Computed values

| formula | symmetry | system | theory | remark | highest zone-center phonon [cm-1] | experiment |
|---|---|---|---|---|---|---|
| AuZn2Ga | P4/mmm | - | DFT-PBEsol | without LO-TO splitting | 214 | - |
| NbMo2Ge2Si4 | Fmm2 | - | DFT-PBEsol | without LO-TO splitting | 380 | - |
| rhombohedral MnPd2Al4 | R-3m, No. 166 | - | SevenNet-0 (machine-learned potential) | without LO-TO splitting | 304 | - |
| orthorhombic Tl2O2ClBr | Pmm2, No. 25 | - | MACE-MPA-0+D3(BJ) (machine-learned potential) | without LO-TO splitting | 550 | - |
| cubic NaPbRhH6 | F-43m, No. 216 | - | MACE-MPA-0 (machine-learned potential) | without LO-TO splitting | 1760 | - |
| orthorhombic Ru2RhAgAl6 | Amm2, No. 38 | - | PET-OMat-S (machine-learned potential) | without LO-TO splitting | 403 | - |
| orthorhombic Sr3VN3 | Cmcm, No. 63 | - | SevenNet-0+D3(BJ) (machine-learned potential) | without LO-TO splitting | 688 | - |
| orthorhombic ZrW3Si2 | Fmm2, No. 42 | - | MACE-MPA-0 (machine-learned potential) | without LO-TO splitting | 291 | - |
| C4H12Br4FeP | F-43m | +1% biaxial strain in the (001) plane | SevenNet-l3i5+D3(BJ) (machine-learned potential) | without LO-TO splitting | 3046 | - |
| monoclinic C2H6Hg2O6S2 | C2/c, No. 15 | at 3 GPa | r²SCAN+D3(BJ) | without LO-TO splitting | 3198 | - |
| rhombohedral In6AlSb7 | R3m, No. 160 | - | SevenNet-0 (machine-learned potential) | without LO-TO splitting | 262 | - |
| rhombohedral copper indium selenide (CuInSe2) | R-3m, No. 166 | - | DFT-PBEsol | without LO-TO splitting | 164 | CuInSe2 (I-42d): highest zone-centre phonon = 212 cm⁻¹ (unpolarised far-infrared reflectivity) |
| orthorhombic Au3Cu3Ga2 | Pmmm, No. 47 | - | PET-OMat-S (machine-learned potential) | without LO-TO splitting | 168 | - |
| orthorhombic W2CoPt | Pmmm, No. 47 | - | MACE-MPA-0 (machine-learned potential) | without LO-TO splitting | 199 | - |
| orthorhombic Ti3Sb | Cmcm, No. 63 | - | PET-OMat-S (machine-learned potential) | without LO-TO splitting | 268 | - |
| K3AgH4 | Imm2 | - | DFT-PBEsol | without LO-TO splitting | 1434 | - |